Calculated properties

O3-NaRhO2 (R-3m)
functional: GW (G0W0@r2SCAN)
calculated bandgap: 2.98 eV
experiment: band gap = 1.8 eV (298 K, UV-vis diffuse reflectance)

rhombohedral IrKTe$_{2}$ (No. 166)
functional: r2SCAN+rVV10
volume: 27.6 Å³ per atom